Simulation summary

According to LAK, CrS (C2/c) has an a of 4.021 Å, a b-axis lattice constant of 5.964 Å, a length of lattice vector c of 6.318 Å and a β of 105.40 degrees.
Experimentally, AuCl3 (P21/c) has a = 6.57, b = 11.04, c = 6.44 Å (X-ray cell quoted from Acta Cryst. 11, on the paper's own axes). According to revTPSS, monoclinic auric chloride (P21/c, monoclinic) (remark: it relaxed far from the starting structure) has an a of 8.416 Å, a b-axis lattice constant of 12.140 Å, a length of lattice vector c of 6.888 Å and a β of 116.71 degrees.